When a two-dimensional (2D) nanosheet of germanium(II) telluride is calculated with HSE06@PBE, the calculated bandgap energy is 1.21 eV.
We ran DFT (PBEsol) on O4TiV (space group P-42_1m, no. 113) (+1.5% [110] uniaxial strain) and found that its calculated bandgap energy is 0.00 eV.
When Cs2PtH6 (space group Fm-3m) is calculated with vdW-DF, the calculated bandgap energy is 4.14 eV.
Experimentally, MnCr2O4 (Fd-3m) has a band gap of 2.5 eV (single crystal, 10 K, optical conductivity onset from reflectivity). We ran DFT-LDA on manganese(II) chromite (space group I4_1md, no. 109) and found that its calculated bandgap energy is 0.80 eV.
We ran DFT (PBEsol) on Nb3TiO8 (space group P-43m) and found that its calculated bandgap energy is 0.00 eV.
When unstrained AlAs (zinc blende, F-43m) is measured, the band gap is 2.2 eV (300 K). When WZ aluminium arsenide (under biaxial strain of +3% in the (0001) plane, other dimensions fixed) is calculated with PBE+D2, the calculated bandgap energy is 1.29 eV.
Experimentally, unstrained Au5Ca (AuBe5 type, F-43m) has a band gap of 0 eV (a metal, no gap). We ran vdW-DF on Au5Ca (space group F-43m, no. 216) (under biaxial strain of -3% in the (111) plane, other dimensions fixed) and found that its calculated bandgap energy is 0.00 eV.
When In2NP (space group P-4m2, no. 115) is calculated with r2SCAN meta-GGA, the calculated bandgap energy is 0.00 eV.
When a two-dimensional (2D) nanosheet of BiGaGeSe4 (constrained to the GeBiSbSe4 lattice) is calculated with HSE06@PBE, the calculated bandgap energy is 0.91 eV.
In the lab, Mg2GeO4 (spinel, Fd-3m) shows an optical gap of 5.1 eV (film, spectroscopic ellipsometry). When magnesium orthogermanate (space group P-3m1, no. 164) is calculated with HSE06@PBE, the calculated bandgap energy is 5.12 eV.
When Au2Cu2InSn (space group I4mm) (+2.25% shear strain between [110] and [001]) is calculated with r2SCAN meta-GGA, the calculated bandgap energy is 0.00 eV.
When C2NbTa (space group P-6m2, no. 187) (ε_biax = -2.4% in the (11-20) plane) is calculated with DFT (PBEsol), the calculated bandgap energy is 0.00 eV.
When Ge3SSe3Sn (space group Pm, no. 6) (+1.2% [010] uniaxial strain) is calculated with GW (G₀W₀@PBE), the calculated bandgap energy is 0.97 eV.
When zinc metasilicate (space group R3c, no. 161) is calculated with HSE06@PBE, the calculated bandgap energy is 5.75 eV.
When GeSn (space group C2/m, no. 12) (ε_biax = +4.5% in the (010) plane) is calculated with DFT (PBEsol), the calculated bandgap energy is 0.00 eV.
When AuS2Sb (space group P4mm, no. 99) (+1.2% [110] uniaxial strain) is calculated with r²SCAN+D3(BJ), the calculated bandgap energy is 0.00 eV.